Q: What does r²SCAN give for Cs3Rh2H9 [P63/mmc, no. 194]?
A: The cell volume per atom is 19 A^3/atom.

Q: What does r²SCAN give for SrPt3Al9 [R32, no. 155]?
A: The cell volume per atom is 18 A^3/atom.

Q: What does r²SCAN give for KCaHfSbO6 [F-43m, no. 216]?
A: The cell volume per atom is 13 A^3/atom.

Task: estimate the r2SCAN+rVV10 result for C16H18ClNO2 [P21, no. 4].
Answer: cell volume per atom 9 A^3/atom

Task: estimate the r2SCAN+rVV10 result for RaLaCuTe3 [Cmcm, no. 63].
Answer: cell volume per atom 34 A^3/atom

Task: estimate the r²SCAN result for BaCaZn2Ga2 [P-3m1].
Answer: cell volume per atom 24 A^3/atom

Q: What does r²SCAN give for BaCu2Al5 [Immm, no. 71]?
A: The cell volume per atom is 19 A^3/atom.

Q: What does r²SCAN give for Ni4Rh7Ir [P-1, no. 2]?
A: The cell volume per atom is 13 A^3/atom.

Task: estimate the r2SCAN+rVV10 result for RbKCuCl4 [P21/m, no. 11].
Answer: cell volume per atom 27 A^3/atom

Task: estimate the r²SCAN result for HfZrTa4 [F-43m, no. 216].
Answer: cell volume per atom 20 A^3/atom

Task: estimate the r²SCAN result for CuMn4AlSe8 [F-43m, no. 216].
Answer: cell volume per atom 21 A^3/atom

Task: estimate the r²SCAN result for TmAgHfS4 [Imma, no. 74].
Answer: cell volume per atom 23 A^3/atom

Task: estimate the r²SCAN result for Mg5Ir6Sn [Cmmm, no. 65].
Answer: cell volume per atom 15 A^3/atom

Task: estimate the r2SCAN+U result for CaCuV2O7 [P2/c, no. 13].
Answer: cell volume per atom 14 A^3/atom
When it is measured, the volume is 13.67 Å³/atom (diffraction).

Q: What does r²SCAN give for Zr2Ga2Al [Fdd2, no. 43]?
A: The cell volume per atom is 18 A^3/atom.

Task: estimate the r²SCAN result for NiRh12Ir3 [P4/mmm].
Answer: cell volume per atom 14 A^3/atom

Task: estimate the r2SCAN+U result for MgCrSi2O6 [P21/c, no. 14].
Answer: cell volume per atom 11 A^3/atom

Q: What does r²SCAN give for ZrTaZn6 [P4/mmm, no. 123]?
A: The cell volume per atom is 16 A^3/atom.

Q: What does r²SCAN give for LiLaBe2H8 [P-3, no. 147]?
A: The cell volume per atom is 10 A^3/atom.

Q: What does r2SCAN+rVV10 give for KGeVTe3 [P21/m, no. 11]?
A: The cell volume per atom is 30 A^3/atom.

Q: What does r²SCAN give for Y6PtCu2 [Immm]?
A: The cell volume per atom is 25 A^3/atom.

Task: estimate the r2SCAN+rVV10 result for Na4Y3PaSe8 [R-3m, no. 166].
Answer: cell volume per atom 25 A^3/atom

Q: What does r²SCAN give for La3Ni2Rh2Si4 [Immm, no. 71]?
A: The cell volume per atom is 19 A^3/atom.

Task: estimate the r²SCAN result for Ba3Pd4Si4 [Immm, no. 71].
Answer: cell volume per atom 23 A^3/atom

Task: estimate the r2SCAN+rVV10 result for AgIn4AlSe8 [P-42m, no. 111].
Answer: cell volume per atom 28 A^3/atom

Task: estimate the r²SCAN result for ScZr2AuN [P4/mmm, no. 123].
Answer: cell volume per atom 17 A^3/atom

Q: What does r²SCAN give for CaRu2Ga3 [Cmcm, no. 63]?
A: The cell volume per atom is 18 A^3/atom.

Task: estimate the r2SCAN+rVV10 result for KCdGeBr5 [C2/c, no. 15].
Answer: cell volume per atom 33 A^3/atom

Q: What does r²SCAN give for LaCu4Au [F-43m]?
A: The cell volume per atom is 16 A^3/atom.

Task: estimate the r2SCAN+rVV10 result for C26H28N6O4S2 [P-1, no. 2].
Answer: cell volume per atom 9 A^3/atom

Q: What does r²SCAN give for Mo3Cr5 [Cmmm, no. 65]?
A: The cell volume per atom is 14 A^3/atom.

Q: What does r²SCAN give for Zr2V4Ga3N3 [C2/c, no. 15]?
A: The cell volume per atom is 13 A^3/atom.